Formula & Symmetry & System & Functional & Onset of strong absorption (10 per μm) [eV] & Reflectance at 589 nm [%] & Refractive index at 589 nm & Extinction coefficient at 589 nm & Refractive index at 193 nm & Extinction coefficient at 193 nm & expt. \\
\hline
monoclinic Ba$_{2}$BiTaO$_{6}$ & - & uniaxial strain ε = +0.75% along [001] & CAM-B3LYP & 6.797 & 10.80 & 1.979 & 0.000 & 2.422 & 0.010 & - \\
CH$_{6}$N$_{3}$O$_{4}$Re & P$\bar{1}$ & under an applied pressure of 6 GPa & r2SCAN-L & 4.094 & 13.27 & 2.146 & 0.000 & 2.151 & 0.971 & - \\
KAlSiO$_{4}$ & I$\bar{4}$ & - & mBJ & 9.491 & 2.900 & 1.411 & 0.000 & 1.485 & 0.000 & KAlSiO4 (kaliophilite): refractive index = 1.532 (at 589 nm) \\
AgH$_{2}$OCl & Pmma & +2% equibiaxial strain in (001) & r2SCAN & 4.333 & 9.173 & 1.869 & 0.002 & 1.962 & 0.565 & - \\
alpha-CO & P213 & -3.6% uniaxial strain along [001], other dimensions held & HSE06+D3 & 7.934 & 2.271 & 1.355 & 0.000 & 1.476 & 0.000 & CO (P213): refractive index = 1.3 (film, at 632.8 nm, 20 K, laser interferometry) \\
Al$_{6}$TeSe$_{2}$S$_{3}$ & P3m1 & in the Ga$_{6}$TeSe$_{2}$S$_{3}$ lattice & rev-vdW-DF2 & 2.609 & 27.64 & 3.215 & 0.065 & 1.652 & 2.234 & - \\
LiNbO3-type ZnGeO$_{3}$ & - & -2.4% biaxial strain parallel to (11$\bar{2}$0), zero out-of-plane strain & PBEsol & 3.962 & 14.24 & 2.212 & 0.002 & 2.366 & 0.671 & - \\
Lu$_{2}$Pb$_{2}$O$_{7}$ & Fd$\bar{3}$m & in the Lu$_{2}$Ru$_{2}$O$_{7}$ lattice & PBEsol & 2.884 & 19.98 & 2.615 & 0.069 & 2.647 & 0.712 & - \\